GGA-PBEsol run on hexagonal GaNi2Eu [P6_3/mmc, No. 194] finished: formation energy per atom = -0.43 eV/atom
HSE06+BSE run on cubic sodium hexafluorotantalate [Fm-3m, No. 225], +2% biaxial strain parallel to (111) finished: binding energy E_b of the lowest-energy direct exciton = 4.632 eV, lowest optically allowed excitonic transition energy = 5.267 eV, refractive index n at 589 nm with electron-hole interaction = 1.443
r²SCAN run on orthorhombic Sn2CuTe3 [Immm, No. 71] finished: formation energy per atom = -0.12 eV/atom
HSE run on baddeleyite-type hafnium(IV) oxide finished: calculated smallest valence-to-conduction band gap at the same k-point = 5.773 eV, orientationally averaged effective hole mass (harmonic average) = 2.417 m₀; vs lab value: smallest direct gap = 5.61 eV (monoclinic, powder, 300 K, diffuse reflectance)